Simulation summary

## HgTe (mercury telluride) (P3_221, #154), +2% biaxial strain parallel to (11-20), zero out-of-plane strain
DFT (r2SCAN) results
remark: without LO-TO splitting
highest optical phonon frequency at Γ: 179 cm-1
observed: HgTe (zinc blende, F-43m): highest zone-centre phonon = 116 cm⁻¹ (film, 1.5 K, resonant Raman scattering)

## Sn3ZrTe8 (R-3m, #166)
r²SCAN+D3(BJ) results
E_f: -0.33 eV atom⁻¹

## PdNb2 (Fmmm, #69), (100) in-plane biaxial strain of +0.5%
OFR2 results
average volume per atom: 16.5 Å³ per atom

## Fr2PdH6 (Fm-3m)
DFT (PBEsol) results
lowest q = 0 optical phonon frequency ν_opt (minus sign if imaginary): 43.62 cm-1
⟨ε_∞⟩: 3.023
isotropically averaged refractive index n(λ → ∞): 1.739
n_e − n_o: 0.000

## LaTaO4 (I41/amd)
hybrid DFT (HSE06) results
calculated energy gap: 6.10 eV

## AlAu2Ag (Cm, #8)
DFT (PBEsol) results
remark: doubtful: it relaxed to a cell whose proportions differ from the given one's by over 8%
bulk modulus B_0: 143 GPa

## IrRuZrSi2 (I-4m2, #119)
DFT (r2SCAN) results
phonon-limited in-plane resistivity ρ_ab at 300 K: 32.50 uOhm cm
300 K lattice-scattering resistivity along c: 15.34 uOhm cm
λ: 0.433
electron mean free path λ (300 K): 6.321 nm

## ordered K1.5Li0.5O (Ibam, #72)
r²SCAN+D3(BJ) results
CBM effective mass: 0.44 m_0

## TaNb5Ir2 (I4/mmm)
DFT (PBEsol) results
lowest q = 0 optical phonon frequency ν_opt (minus sign if imaginary): 51.51 cm-1

## LiNbF6 (lithium hexafluoroniobate) (C2/m, #12)
DFT (PBEsol) results
E_f: -3.16 eV atom⁻¹

## Ba2AuAs (R-3m)
AM05 results
polycrystalline shear wave velocity: 1.466 km/s
Debye temperature derived from elastic moduli: 146.1 K

## Ga3BP4 (R3m), -2% uniaxial strain along [0001]
BEEF-vdW results
strain energy E_s: 4.547 meV/atom
uniaxial stress (tension positive): -3.883 GPa